Relaxed structures from a DFT study of Se on O's site in PbZrO3 (Pbam)

They can include metastable forms and reference structures, such as a clean host or a free molecule. Learned potentials proposed many of the starting structures, and made any amorphous part.

A periodic cell (O47Pb16SeZr16, charge -2), relaxed in r2SCAN with forces of up to 0.16 eV/Å left:
80
Lattice="-5.9157 0 8.2202 5.9157 0 8.2202 0 11.8259 0" pbc="T T T"
O -0.078 3.043 1.563
O -0.007 8.879 1.793
Zr 1.386 4.418 2.081
Zr -1.377 7.411 2.081
O 0.022 5.917 2.217
Se 0.098 0.141 2.419
Pb -1.813 4.538 4.02
O -1.771 2.03 4.102
O 1.681 4.101 4.1
O -1.602 7.716 4.115
O 1.713 9.969 4.105
Pb -1.504 10.389 4.27
Pb 1.746 7.491 4.36
Pb 1.543 1.626 4.518
O 2.982 5.9 5.844
O -0.169 11.705 5.755
O -2.965 11.822 5.821
O -2.974 5.929 5.886
O 0.074 6.002 5.894
O 3.494 11.263 6.017
Zr -1.526 1.534 6.135
Zr 1.592 10.472 6.125
Zr 4.365 1.39 6.176
O 0.104 2.882 6.214
Zr 1.428 4.52 6.226
Zr -1.376 7.403 6.174
Zr -4.401 10.329 6.193
O -0.062 8.973 6.322
O 2.693 8.622 6.378
O -3.024 8.796 6.387
O -2.981 2.943 6.544
O 3.081 3.161 6.451
Pb 1.552 1.443 7.865
Pb 4.348 4.41 8.11
Pb -4.155 7.324 8.089
Pb -1.164 10.381 8.124
O -1.262 1.135 8.18
O 4.154 1.219 8.222
O -4.217 4.812 8.227
O 1.521 4.874 8.239
O -1.641 7.013 8.21
O 4.189 7.122 8.231
O -4.525 10.502 8.22
O 1.255 10.704 8.22
Pb 1.777 7.529 8.288
Pb -4.562 1.621 8.351
Pb -1.811 4.357 8.409
Pb 4.742 10.279 8.39
O -3.088 2.771 9.847
O -3.136 8.392 10.009
O 2.938 8.945 9.972
O -0.147 9.01 10.001
O 3.123 3.466 10.067
Zr 4.054 1.726 10.242
Zr -4.1 10.091 10.245
Zr -1.464 1.408 10.253
O -0.251 3.161 10.286
Zr 1.316 4.47 10.259
Zr -1.365 7.346 10.281
Zr 1.488 10.392 10.315
O -2.643 11.502 10.258
O -2.692 5.565 10.448
O 0.139 6.066 10.635
O 2.891 6.074 10.645
O 0.074 0.113 10.729
O 2.845 0.113 10.659
O -1.796 1.72 12.348
O -1.668 7.695 12.328
O 1.441 9.976 12.332
Pb 1.437 1.342 12.441
O 1.661 4.159 12.352
Pb -1.738 4.396 12.354
Pb 1.775 7.308 12.351
Pb -1.251 10.34 12.429
O 0.12 0.101 14.063
O 0.003 5.924 14.283
Zr 1.419 4.396 14.38
Zr -1.426 7.392 14.398
O -0.159 9.004 14.559
O -0.014 2.915 14.677

A periodic cell (O47Pb16SeZr16, charge -1, atomic moments summing to 0.6 μB), relaxed in r2SCAN with forces of up to 0.20 eV/Å left:
80
Lattice="-5.9157 0 8.2202 5.9157 0 8.2202 0 11.8259 0" pbc="T T T"
O -0.18 9.036 1.861
Zr 1.336 4.364 2.023
Zr -1.382 7.378 2.043
O -0.508 3.433 2.1
O 0.242 6.145 2.179
Se 0.371 0.412 2.391
Pb 1.731 7.23 4.042
O -1.894 1.956 4.126
O 1.638 4.146 4.08
Pb -1.616 4.467 4.052
O -1.646 7.625 4.069
O 1.5 9.873 4.104
Pb -1.169 10.341 4.242
Pb 1.598 1.58 4.631
O 0.027 0.044 5.755
O 3.009 5.867 5.794
O -2.953 5.927 5.905
O 0.075 6 5.923
O -2.841 11.698 5.885
Zr -1.568 1.49 6.132
Zr 1.565 10.301 6.147
O 2.95 11.814 6.09
Zr 1.413 4.489 6.203
Zr -1.408 7.369 6.161
O -3.149 8.693 6.177
O -0.212 9.055 6.216
Zr -4.359 10.371 6.183
Zr 4.43 1.474 6.254
O 0.091 2.873 6.263
O 3.042 3.051 6.313
O 2.804 8.727 6.446
O -2.895 3.017 6.594
Pb -4.228 7.328 8.095
O -1.241 1.093 8.185
Pb -4.555 1.741 8.212
O -4.181 4.89 8.23
O 1.649 4.882 8.191
O 4.164 7.073 8.213
O -1.683 7.158 8.198
O -4.525 10.329 8.225
Pb -1.249 10.35 8.235
O 1.154 10.571 8.203
O 4.59 1.424 8.252
Pb 4.119 4.451 8.319
Pb 1.74 7.449 8.252
Pb 4.857 10.369 8.324
Pb 1.145 1.429 8.374
Pb -1.792 4.355 8.385
O 2.685 2.938 9.742
O -3.002 2.853 9.951
O -0.087 3.003 10.031
O -3.23 8.348 10.107
O 2.741 8.674 10.081
O -0.297 9.117 10.133
Zr -1.552 1.383 10.298
Zr 4.092 1.668 10.303
Zr 1.366 4.466 10.298
Zr -1.388 7.325 10.277
Zr -4.151 10.08 10.276
Zr 1.534 10.355 10.27
O -2.555 11.371 10.322
O 3.02 11.747 10.317
O 3.188 5.67 10.444
O 0.198 6.1 10.414
O 0.211 0.204 10.484
O -2.725 5.661 10.556
O -1.52 1.656 12.313
O 1.705 4.115 12.307
O -1.605 7.735 12.324
O 1.298 10.018 12.31
Pb -1.167 10.245 12.343
Pb -1.809 4.385 12.415
Pb 1.825 7.504 12.409
Pb 1.192 1.522 12.47
O 0.041 0.017 14.15
O 0.043 5.956 14.259
O 0.125 2.874 14.353
Zr 1.46 4.476 14.358
Zr -1.423 7.392 14.375
O -0.186 9.01 14.567

A periodic cell (O47Pb16SeZr16, charge +1, atomic moments summing to 0.8 μB), relaxed in r2SCAN with forces of up to 0.19 eV/Å left:
80
Lattice="-5.9157 0 8.2202 5.9157 0 8.2202 0 11.8259 0" pbc="T T T"
O -0.41 3.43 1.887
O -0.254 9.156 1.895
Zr -1.38 7.375 2.047
Zr 1.361 4.387 2.059
O 0.268 6.186 2.211
Se 0.629 0.67 2.497
Pb 1.752 7.284 4.033
O -1.836 1.89 4.09
O 1.649 4.062 4.103
Pb -1.697 4.458 4.125
O -1.622 7.74 4.078
O 1.405 9.92 4.08
Pb -1.094 10.228 4.116
Pb 1.549 1.645 4.848
O 0.028 0.063 5.817
O -2.944 5.91 5.829
O 3.01 5.854 5.8
O 0.039 5.976 5.885
O 2.918 0.016 6.059
Zr -1.566 1.449 6.096
O -2.985 11.81 6.129
O 0.097 2.882 6.242
Zr 1.401 4.538 6.224
Zr -1.42 7.382 6.168
O -0.194 9.038 6.23
Zr -4.387 10.285 6.154
Zr 1.535 10.285 6.154
Zr 4.442 1.446 6.251
O 3.005 2.982 6.342
O -3.124 8.709 6.312
O 2.826 8.75 6.437
O -2.876 3.023 6.52
Pb -4.543 1.382 7.925
Pb -4.194 7.258 8.116
O -1.291 1.165 8.209
O -4.217 4.791 8.229
O 1.647 4.888 8.213
O -1.694 7.088 8.205
O 4.18 7.083 8.224
Pb 1.761 7.468 8.248
Pb 4.703 10.314 8.21
Pb -1.25 10.359 8.226
O 1.172 10.556 8.207
O 4.719 1.186 8.275
Pb -1.809 4.234 8.307
Pb 4.173 4.436 8.272
O -4.672 10.601 8.253
Pb 1.111 1.436 8.421
O 2.77 2.965 9.766
O -2.989 2.908 9.944
O -0.063 2.98 10.057
O -3.208 8.447 10.073
O 2.735 8.671 10.084
O -0.292 9.12 10.161
Zr -4.219 10.121 10.236
Zr -1.606 1.395 10.298
Zr 4.154 1.645 10.271
Zr 1.365 4.452 10.289
Zr -1.392 7.317 10.259
Zr 1.56 10.356 10.263
O -2.529 11.355 10.298
O 3.074 11.734 10.302
O 0.213 0.216 10.456
O 0.192 6.091 10.486
O -2.793 5.745 10.631
O 3.134 5.772 10.558
Pb -1.188 10.21 12.225
O -1.469 1.662 12.334
O 1.672 4.073 12.307
Pb 1.825 7.381 12.3
O -1.598 7.766 12.324
O 1.325 10.089 12.316
Pb 1.164 1.451 12.366
Pb -1.815 4.406 12.379
O 0.089 0.079 14.2
O 0.059 5.968 14.241
Zr 1.434 4.446 14.35
Zr -1.414 7.383 14.362
O 0.09 2.897 14.525
O -0.165 9 14.619

A periodic cell (O47Pb16SeZr16, charge +3, atomic moments summing to 0.8 μB), relaxed in r2SCAN with forces of up to 0.15 eV/Å left:
80
Lattice="-5.9157 0 8.2202 5.9157 0 8.2202 0 11.8259 0" pbc="T T T"
O 0.198 2.745 1.927
O -0.341 9.148 1.919
Zr -1.438 7.361 2.05
Se 1.383 1.222 2.124
Zr 1.489 4.492 2.079
O 0.029 5.923 2.183
O -1.337 1.575 4.059
O 1.658 4.053 4.133
Pb -1.811 4.478 4.123
O -1.646 7.767 4.105
O 1.191 10.169 4.063
Pb 1.782 7.306 4.177
Pb -1.225 10.152 4.202
Pb 1.397 1.608 4.856
O -2.902 5.848 5.779
O 2.998 5.868 5.831
O 0.045 5.983 5.933
O 2.95 11.792 6.05
O 0.034 0.056 6.077
Zr -1.573 1.418 6.086
Zr 1.508 10.308 6.149
Zr 4.38 1.448 6.221
Zr 1.413 4.517 6.187
Zr -1.447 7.359 6.182
O -2.968 11.749 6.174
O -3.193 8.653 6.342
O -0.281 9.068 6.271
O 0.093 2.881 6.352
O -2.894 2.988 6.371
O 3.001 2.972 6.423
O 2.722 8.687 6.35
Pb -4.553 1.343 7.566
Pb -1.717 4.315 8.145
Pb 4.142 4.444 8.127
Pb -4.221 7.277 8.122
O -1.317 1.273 8.245
O -4.113 4.774 8.226
O 1.764 4.808 8.229
O -1.785 7.028 8.219
O 4.112 7.075 8.228
Pb 1.727 7.478 8.228
Pb 4.608 10.333 8.168
Pb -1.228 10.367 8.212
O 1.189 10.496 8.22
O -4.792 10.597 8.246
O 4.745 1.081 8.264
Pb 1.087 1.435 8.337
O 3.09 3.067 10.011
O 0.179 2.799 10.135
O -2.557 3.347 10.109
O -3.191 8.608 10.055
O 2.693 8.648 10.107
O -0.284 9.055 10.148
Zr 4.255 1.535 10.248
Zr -4.381 10.106 10.227
Zr -1.621 1.49 10.281
Zr 1.402 4.459 10.278
Zr -1.431 7.351 10.269
Zr 1.54 10.338 10.269
O 3.031 11.742 10.331
O -0.009 5.906 10.439
O -2.883 11.579 10.393
O 0.027 0.073 10.486
O -2.989 5.944 10.744
O 3.001 5.87 10.672
Pb 1.082 1.482 12.179
Pb -1.75 4.39 12.249
Pb -1.191 10.244 12.211
O -1.404 1.736 12.341
O 1.618 4.095 12.321
Pb 1.779 7.385 12.277
O -1.631 7.768 12.334
O 1.29 10.051 12.327
O 0.108 0.12 14.153
O 0.085 6.014 14.338
Zr 1.402 4.454 14.353
Zr -1.431 7.386 14.366
Zr 1.482 10.247 14.379
O 0.029 2.943 14.587
O -0.256 9.056 14.579

A periodic cell (O47Pb16SeZr16, charge +6), relaxed in r2SCAN with forces of up to 0.29 eV/Å left:
80
Lattice="-5.9157 0 8.2202 5.9157 0 8.2202 0 11.8259 0" pbc="T T T"
O -0.153 8.968 1.849
O 0.33 2.589 1.967
Zr 1.448 4.374 2.059
O -0.063 5.778 2.143
Zr -1.44 7.181 2.115
O -1.195 1.508 4.042
O 1.231 10.379 4.019
O 1.648 4.119 4.115
Pb 1.823 7.309 4.066
O -1.647 7.676 4.117
Pb 1.229 1.635 4.156
Pb -1.772 4.469 4.341
Pb -1.392 10.221 4.683
O -3.058 5.993 5.835
O -0.164 5.736 5.999
O 2.72 6.175 5.979
O -3.018 0.06 6.086
Zr -1.538 1.497 6.138
Zr 1.505 10.395 6.082
O -0.174 11.658 6.118
O 2.975 0.054 6.222
Zr 4.411 1.625 6.17
O -2.69 3.185 6.209
Zr 1.43 4.442 6.159
Zr -1.412 7.328 6.196
Zr -4.353 10.356 6.232
O 0.261 2.723 6.254
O -2.938 8.909 6.3
O -0.058 8.909 6.267
O 3.172 3.186 6.395
O 3.011 9.003 6.438
Pb 4.502 10.54 7.375
Pb 1.777 7.326 8.034
Pb 4.209 4.518 8.147
O -1.217 1.294 8.217
Pb -4.591 1.424 8.192
Pb 1.216 1.522 8.18
Pb -1.649 4.404 8.247
O -4.114 4.704 8.23
O 1.744 4.795 8.219
O -1.756 7.024 8.231
Pb -1.133 10.438 8.159
O 1.234 10.622 8.224
O 4.809 1.15 8.264
O 4.108 7.057 8.257
O -4.784 10.766 8.305
Pb -4.119 7.215 8.353
Se 4.528 10.308 10.012
O 0.274 2.751 10.142
O 3.172 3.2 10.091
O -2.951 8.825 10.083
O 3.233 9.161 10.149
Zr 4.339 1.681 10.235
O -2.644 3.239 10.181
O 0.053 8.852 10.162
Zr -4.171 10.306 10.248
O -3.09 0.167 10.342
Zr -1.535 1.507 10.262
Zr 1.412 4.48 10.274
Zr -1.348 7.367 10.282
Zr 1.398 10.438 10.283
O 3.077 11.773 10.25
O -0.224 5.687 10.403
O -3.132 6.05 10.539
O -0.102 11.759 10.534
O 2.742 6.145 10.58
Pb -1.688 4.415 12.156
Pb 1.16 1.692 12.306
O -1.28 1.83 12.347
O 1.568 4.124 12.334
O -1.633 7.613 12.342
Pb -1.11 10.285 12.254
Pb 1.77 7.413 12.445
O 1.354 10.119 12.363
O -0.196 11.656 14.153
Zr 1.413 4.437 14.404
O -0.104 5.808 14.371
Zr -1.4 7.347 14.384
O 0.274 2.721 14.536
O -0.111 8.954 14.614

A periodic cell (O47Pb16SeZr16, charge +5, atomic moments summing to 0.8 μB), relaxed in r2SCAN with forces of up to 0.13 eV/Å left:
80
Lattice="-5.9157 0 8.2202 5.9157 0 8.2202 0 11.8259 0" pbc="T T T"
O -0.1 8.951 1.918
O 0.329 2.593 1.965
Se -1.308 10.325 2
Zr 1.441 4.383 2.058
O -0.072 5.784 2.135
Zr -1.444 7.198 2.103
O -1.198 1.511 4.05
O 1.22 10.423 3.994
O 1.643 4.115 4.109
Pb 1.839 7.32 4.079
O -1.67 7.675 4.121
Pb 1.237 1.612 4.158
Pb -1.788 4.478 4.331
Pb -1.493 10.242 4.79
O -3.062 5.985 5.835
O -0.161 5.743 6
O 2.737 6.124 5.962
Zr 1.512 10.393 6.041
O -3.031 0.067 6.112
O 2.911 0.098 6.123
Zr -1.539 1.502 6.143
O -0.171 11.672 6.137
Zr 4.399 1.587 6.161
O -2.694 3.184 6.209
Zr 1.428 4.435 6.152
Zr -1.422 7.327 6.194
O 0.262 2.717 6.254
O -0.084 8.909 6.299
O 2.905 8.902 6.29
Zr -4.403 10.357 6.26
O 3.172 3.179 6.381
O -2.998 8.867 6.354
Pb 4.438 10.501 7.481
Pb 1.769 7.347 7.986
Pb 4.197 4.515 8.119
O -1.21 1.3 8.217
Pb -4.615 1.439 8.179
Pb 1.224 1.513 8.16
O -4.123 4.694 8.225
O 1.741 4.783 8.211
O -1.756 7.006 8.231
O 4.109 7.096 8.24
Pb -1.098 10.443 8.183
O 1.269 10.613 8.214
O 4.783 1.212 8.253
Pb -1.658 4.406 8.251
Pb -4.111 7.233 8.345
O -4.764 10.759 8.315
O 0.282 2.754 10.126
O 3.179 3.216 10.093
O -2.932 8.815 10.07
O 0.089 8.838 10.148
O 3.274 9.184 10.145
Zr 4.334 1.689 10.234
O -2.648 3.234 10.174
Zr -4.139 10.307 10.245
O -3.063 0.168 10.336
Zr -1.517 1.514 10.262
Zr 1.415 4.479 10.269
Zr -1.329 7.368 10.276
Zr 1.44 10.44 10.278
O 3.079 11.803 10.323
O -0.222 5.679 10.394
O -3.128 6.043 10.536
O -0.077 11.756 10.527
O 2.75 6.144 10.57
Pb -1.698 4.418 12.166
Pb 1.163 1.663 12.332
O -1.269 1.84 12.335
O 1.575 4.128 12.329
O -1.622 7.586 12.319
Pb -1.072 10.299 12.296
Pb 1.764 7.429 12.449
O 1.384 10.119 12.359
O -0.167 11.687 14.133
Zr 1.402 4.436 14.397
O -0.123 5.789 14.363
Zr -1.401 7.357 14.365
O 0.272 2.723 14.524
O -0.092 8.918 14.525

A periodic cell (O47Pb16SeZr16, charge -4), relaxed in r2SCAN with forces of up to 0.19 eV/Å left:
80
Lattice="-5.9157 0 8.2202 5.9157 0 8.2202 0 11.8259 0" pbc="T T T"
O -0.031 3.054 1.482
Zr 1.375 4.417 2.072
Zr -1.414 7.452 2.077
O -0.033 8.888 2.11
O -0.048 5.886 2.221
Se 0.1 0.227 2.31
Pb -1.711 4.641 3.979
O -1.706 2.009 4.107
O 1.605 4.094 4.091
O -1.662 7.618 4.129
O 1.856 10.033 4.136
Pb -1.45 10.423 4.146
Pb 1.706 7.517 4.395
Pb 1.491 1.624 4.504
O -0.126 11.73 5.688
O 2.975 5.917 5.837
O -2.955 5.907 5.905
O 0.061 5.992 5.907
O -2.857 11.734 5.999
Zr -1.542 1.544 6.097
O 3.501 11.272 6.086
Zr 4.437 1.435 6.178
O 0.111 2.887 6.244
Zr 1.466 4.52 6.216
Zr -1.374 7.436 6.167
O -0.039 8.967 6.183
Zr -4.371 10.394 6.167
Zr 1.561 10.49 6.159
O -3.077 8.736 6.319
O 2.696 8.622 6.381
O 3.06 3.106 6.464
O -2.938 2.988 6.569
Pb 1.568 1.511 7.899
Pb 4.507 4.434 8.095
Pb -4.146 7.471 8.06
Pb 4.704 10.495 8.085
O -1.296 1.159 8.178
O 4.027 1.221 8.226
O -4.188 4.827 8.234
O 1.492 4.879 8.23
O -1.652 7.053 8.211
O 4.197 7.184 8.241
O -4.433 10.137 8.236
Pb -1.235 10.522 8.216
O 1.288 10.546 8.226
Pb -4.559 1.65 8.255
Pb 1.761 7.533 8.288
Pb -1.813 4.376 8.389
O -3.063 2.808 9.909
O 3.395 3.691 10.001
O -3.159 8.338 10.096
O 2.805 8.782 10.099
O -0.19 8.979 10.067
Zr 3.896 1.749 10.249
Zr 1.439 4.337 10.223
O -2.636 11.432 10.174
Zr -1.541 1.394 10.255
Zr -1.35 7.316 10.282
Zr -4.171 10.041 10.264
Zr 1.485 10.368 10.33
O -0.311 3.118 10.426
O 0.083 0.114 10.462
O -2.7 5.558 10.477
O 0.069 5.915 10.638
O 2.846 6.05 10.678
O 2.971 11.696 10.652
Pb 1.409 1.649 11.953
Pb -1.605 4.415 12.181
Pb 1.768 7.309 12.309
O -1.658 7.733 12.334
O -1.843 1.556 12.369
O 1.644 4.185 12.368
O 1.316 10.053 12.375
Pb -1.347 10.236 12.413
O 0.025 5.939 14.259
Zr 1.475 4.434 14.373
Zr -1.426 7.385 14.403
O -0.222 9.032 14.502
O 0.078 0.029 14.793
O -0.012 2.947 14.804

A periodic cell (O47Pb16SeZr16, charge -3, atomic moments summing to 0.6 μB), relaxed in r2SCAN with forces of up to 0.20 eV/Å left:
80
Lattice="-5.9157 0 8.2202 5.9157 0 8.2202 0 11.8259 0" pbc="T T T"
O -0.036 3.058 1.462
Zr 1.374 4.423 2.06
Zr -1.412 7.453 2.078
O -0.058 8.921 2.105
O -0.04 5.896 2.214
Se 0.148 0.261 2.341
Pb -1.712 4.63 3.988
O -1.712 2.006 4.11
O 1.567 4.046 4.076
O -1.678 7.627 4.124
O 1.875 9.987 4.132
Pb -1.448 10.44 4.13
Pb 1.716 7.494 4.363
Pb 1.528 1.643 4.498
O -0.071 11.748 5.692
O 2.967 5.901 5.84
O -2.957 5.905 5.9
O 0.052 5.976 5.907
O -2.846 11.728 6.001
Zr -1.528 1.545 6.108
O 3.349 11.421 6.085
O 0.098 2.885 6.24
Zr 1.451 4.508 6.197
Zr -1.382 7.42 6.165
O -0.046 8.948 6.173
Zr -4.363 10.385 6.166
Zr 1.52 10.424 6.166
O -3.087 8.724 6.331
O 3.02 3.032 6.426
O 2.71 8.629 6.398
O -2.939 2.973 6.573
Pb 1.533 1.508 8.041
Pb 4.487 4.436 8.106
Pb -4.159 7.452 8.057
Pb 4.7 10.519 8.078
O -1.279 1.154 8.189
O 4.049 1.244 8.232
O -4.185 4.824 8.228
O 1.48 4.797 8.226
O -1.655 7.039 8.212
O 4.2 7.15 8.239
O -4.459 10.173 8.236
Pb -1.253 10.518 8.246
O 1.279 10.535 8.23
Pb -4.524 1.651 8.255
Pb 1.778 7.523 8.3
Pb -1.797 4.39 8.386
O -3.079 2.785 9.916
O 3.405 3.702 10.049
O -3.171 8.333 10.077
O 2.814 8.79 10.07
O -0.195 8.991 10.082
Zr 3.957 1.765 10.243
Zr 1.436 4.372 10.228
O -2.616 11.418 10.19
Zr -1.535 1.403 10.26
Zr -1.355 7.329 10.281
Zr -4.179 10.039 10.259
Zr 1.491 10.364 10.331
O -0.308 3.133 10.403
O 0.106 0.127 10.456
O -2.709 5.556 10.488
O 0.059 5.921 10.642
O 2.986 11.717 10.638
O 2.826 6.07 10.659
Pb 1.43 1.597 11.965
Pb -1.58 4.423 12.172
Pb 1.77 7.337 12.308
O -1.679 7.736 12.334
O -1.759 1.573 12.368
O 1.659 4.139 12.361
O 1.345 10.056 12.371
Pb -1.396 10.271 12.449
O 0.026 5.935 14.25
Zr -1.436 1.479 14.404
Zr 1.487 4.44 14.367
Zr -1.425 7.379 14.398
O -0.247 9.047 14.503
O 0.052 0.019 14.722
O 0.009 2.948 14.776

A periodic cell (O47Pb16SeZr16, charge +6), relaxed in r2SCAN with forces of up to 0.18 eV/Å left:
80
Lattice="-5.9157 0 8.2202 5.9157 0 8.2202 0 11.8259 0" pbc="T T T"
O 0.029 3.027 1.768
O -0.134 8.893 1.792
O 0.008 0.046 2.504
Se -0.052 5.808 4.007
Pb -1.151 10.403 4.035
Pb 1.176 1.43 4.101
O -1.431 1.993 4.079
O 1.239 4.411 4.073
O -1.273 7.319 4.055
Pb 2.075 7.768 4.071
O 1.322 9.989 4.077
Pb -2.141 4.151 4.243
O -0.04 0.031 5.63
O 0.054 5.954 5.732
O 3.027 5.888 5.802
O 2.873 0.082 5.936
O -2.929 5.834 5.853
O -3.019 0.065 5.965
Zr 4.367 1.483 6.119
Zr -1.534 1.45 6.183
Zr 1.658 4.379 6.237
Zr -1.659 7.482 6.195
O 2.853 8.797 6.236
Zr 1.508 10.41 6.153
O -2.823 3.116 6.282
Zr -4.517 4.514 6.304
Zr 4.412 7.388 6.259
O 0.112 2.939 6.441
O -3.107 8.804 6.391
O -0.143 8.949 6.41
O 3.085 3.031 6.492
Pb -4.692 1.475 8.149
Pb -1.28 4.279 8.081
O 1.345 4.933 8.149
O -1.31 6.952 8.128
Pb 1.2 7.629 8.109
Pb 4.686 10.45 8.109
O -1.209 1.117 8.174
O 4.739 1.119 8.204
Pb 1.273 1.543 8.23
Pb -1.238 10.361 8.246
O -4.737 10.674 8.205
O 1.203 10.689 8.175
O -4.64 4.934 8.282
O 4.626 6.972 8.264
Pb -4.666 7.664 8.253
Pb 4.429 4.355 8.467
O -2.858 2.963 9.832
O 0.059 2.971 9.907
O 2.953 2.953 9.93
O -0.099 8.901 9.886
O 2.697 8.726 10.001
Zr -4.208 4.286 10.147
Zr -1.482 7.372 10.145
O -3.074 8.779 10.141
Zr 4.352 1.48 10.237
Zr 1.456 4.484 10.165
Zr 4.194 7.543 10.173
Zr -4.378 10.421 10.24
Zr -1.489 1.453 10.272
Zr 1.502 10.431 10.27
O -2.983 0.04 10.448
O 3.259 5.662 10.388
O 3.062 11.726 10.41
O -2.944 5.886 10.543
O -0.046 11.791 10.526
O 0.054 5.963 10.625
O -1.293 1.817 12.303
O 1.61 4.075 12.29
Pb -1.428 4.707 12.323
O -1.451 7.712 12.3
O 1.224 9.979 12.295
Pb -1.233 10.441 12.298
Pb 1.187 7.42 12.37
Pb 1.167 1.578 12.464
O -0.008 5.91 13.968
O -0.113 11.726 14.092
Zr 1.513 10.394 14.313
O 0.222 2.791 14.518
O -0.021 8.832 14.658

A periodic cell (O47Pb16SeZr16, charge +4), relaxed in r2SCAN with forces of up to 0.10 eV/Å left:
80
Lattice="-5.9157 0 8.2202 5.9157 0 8.2202 0 11.8259 0" pbc="T T T"
O 0.001 3.027 1.729
O -0.161 8.948 1.752
Zr 1.509 10.37 2.103
Zr -1.513 1.367 2.151
O 0.084 0.095 2.341
Pb -1.732 4.406 3.985
O -1.337 1.89 4.145
O 1.379 4.152 4.108
O -1.113 7.479 4.101
Pb 1.738 7.48 4.133
O 1.277 9.983 4.127
Pb 1.206 1.334 4.183
Pb -1.212 10.28 4.371
O 0.049 0.07 5.8
O 3.082 5.796 5.784
O -2.913 5.865 5.837
O -2.891 11.765 5.939
O 2.936 11.772 5.948
Zr 4.364 1.343 6.069
Zr 1.46 4.434 6.134
Zr -1.409 7.32 6.128
Zr -4.381 10.371 6.11
Zr -1.558 1.462 6.192
O -3.084 8.747 6.153
Zr 1.541 10.295 6.2
O 0.196 6.044 6.344
O 2.706 8.603 6.265
O -0.261 9.094 6.317
O 3.047 3.006 6.418
O -2.953 2.977 6.582
O -0.004 3.009 6.573
Pb -4.772 1.543 8.104
Pb 1.572 7.255 8.115
O -1.246 1.088 8.212
O 4.497 1.419 8.237
Pb 4.144 3.715 8.212
Pb -1.426 4.226 8.16
O 1.907 4.798 8.245
O -1.663 7.336 8.227
Pb -4.019 7.833 8.201
Pb -1.247 10.236 8.233
Pb 4.794 10.168 8.172
O -4.576 10.417 8.217
O 1.192 10.592 8.226
Pb 1.147 1.427 8.296
O -4.583 4.858 8.257
O 3.985 7.274 8.271
Se 5.644 5.906 8.44
O -2.889 2.946 9.893
O 0.007 3.039 9.86
O 3.101 3.065 10.066
O -3.134 8.739 10.205
O -0.28 9.11 10.202
Zr -1.537 1.404 10.289
Zr -4.276 4.24 10.317
Zr 1.452 4.456 10.265
Zr -1.458 7.333 10.275
O 2.77 8.844 10.347
Zr 1.474 10.394 10.286
O 0.145 0.226 10.446
Zr 4.248 7.589 10.386
O 2.915 0.038 10.538
O -2.972 5.878 10.548
O 0.077 5.983 10.519
O -2.895 11.745 10.5
O 2.981 5.931 10.732
Pb -1.298 10.139 12.204
Pb 1.279 1.302 12.288
O -1.269 1.8 12.321
O 1.687 3.946 12.304
O -1.605 7.752 12.343
O 1.125 10.261 12.343
Pb -1.518 4.525 12.433
Pb 1.518 7.275 12.394
O 0.066 5.9 13.737
Zr 1.49 4.394 14.3
O 0.115 0.157 14.387
Zr -1.444 7.31 14.367
O -0.174 8.944 14.61
O -0.039 3.047 14.742

A periodic cell (O47Pb16SeZr16, charge +4), relaxed in r2SCAN with forces of up to 0.21 eV/Å left:
80
Lattice="-5.9157 0 8.2202 5.9157 0 8.2202 0 11.8259 0" pbc="T T T"
O -0.354 9.116 1.781
O 0.132 2.854 1.914
O 0.005 11.824 2.485
Se 0.282 6.42 3.424
O -1.182 7.323 4.034
Pb -1.247 10.382 3.955
Pb 1.203 1.418 4.091
O -1.441 1.805 4.117
O 1.844 3.94 4.097
O 1.241 9.924 4.104
Pb -1.915 4.288 4.171
Pb 2.215 7.912 4.194
O -0.099 11.746 5.744
O -3.028 5.929 5.818
O 2.719 6.199 5.798
O -3.027 8.793 5.894
O -3.126 0.13 6.023
O 2.817 0.142 5.985
Zr 1.483 4.441 6.079
O 2.878 8.874 6.109
Zr -4.386 10.34 6.106
Zr -1.552 1.42 6.16
Zr 4.366 1.471 6.157
Zr -4.469 4.45 6.23
Zr -1.533 7.358 6.228
Zr 1.452 10.448 6.197
O 3.302 3.265 6.335
O 0.158 2.884 6.435
O -2.75 3.122 6.423
O -0.067 5.85 6.406
O -0.084 8.842 6.483
Pb 1.48 7.229 7.84
Pb -4.663 1.462 8.114
Pb -1.36 4.282 8.069
Pb 4.706 10.376 8.067
O -1.154 1.074 8.19
O 4.747 1.146 8.202
Pb 1.256 1.59 8.243
O 1.824 4.72 8.159
O 4.18 7.105 8.174
O -1.924 7.241 8.221
Pb -1.212 10.228 8.203
O -4.732 10.664 8.174
O 1.178 10.673 8.216
O -4.469 4.796 8.255
Pb 4.204 4.357 8.354
Pb -4.253 7.221 8.551
O -2.72 3.016 9.845
O 0.135 2.895 9.907
O 3.05 2.971 9.991
O -0.228 8.974 9.958
Zr 4.166 7.564 10.116
Zr -1.487 1.398 10.234
Zr -4.226 4.165 10.228
Zr 1.466 4.458 10.248
O 0.028 5.921 10.226
Zr -1.383 7.346 10.216
Zr -4.447 10.408 10.209
Zr 4.378 1.452 10.275
O -3.176 8.763 10.309
Zr 1.47 10.407 10.269
O -3.024 0.044 10.415
O 2.619 8.685 10.423
O 3.035 11.698 10.403
O 3.167 5.761 10.495
O -3.233 6.027 10.474
O -0.025 11.811 10.616
O -1.347 1.867 12.301
O 1.621 4.061 12.302
O -1.518 7.65 12.292
O 1.135 10.005 12.312
Pb -1.207 10.451 12.322
Pb 1.216 1.555 12.451
Pb -1.63 4.296 12.472
Pb 1.525 7.537 12.456
O -0.13 11.732 14.068
O -0.134 5.754 14.158
Zr -1.34 7.337 14.422
O 0.28 2.71 14.476
O -0.049 8.864 14.584
